According to DFT (r2SCAN), orthorhombic Ca2PN3 (space group Cmc21, No. 36) has a V/N of 13.8 Å³/atom.
At the DFT (r2SCAN) level, cubic Zn3Sb4O6F6 (space group I-43m, No. 217) shows a V/N of 14.3 Å³/atom. Measurements on it find a volume of 14.14 Å³/atom (293 K, diffraction).
According to r²SCAN+U, Ba2FeSnO6 (space group I4/mmm) has a V/N of 13.4 Å³/atom.
According to DFT (r2SCAN), orthorhombic Th2Zn3Sb3N2 (space group Imm2, No. 44) has a V/N of 22.7 Å³/atom.
At the r²SCAN+rVV10 level, rock-salt KBr shows a V/N of 35.0 Å³/atom. Experimentally, KBr (Fm-3m) has a volume of 35.94 Å³/atom (diffraction).
At the r²SCAN+rVV10 level, tetragonal RaIr2Ge2 (space group I4/mmm, No. 139) shows a V/N of 22.1 Å³/atom.
At the r²SCAN+rVV10 level, tetragonal Hf2Bi (space group P4/nmm, No. 129) shows a V/N of 23.9 Å³/atom.
At the DFT (PBE) level, tetragonal Ca2Sb (space group I4/mmm, No. 139) shows a V/N of 31.9 Å³/atom. In experiments on Ca2Sb (I4mm), the volume is 30.04 Å³/atom (diffraction).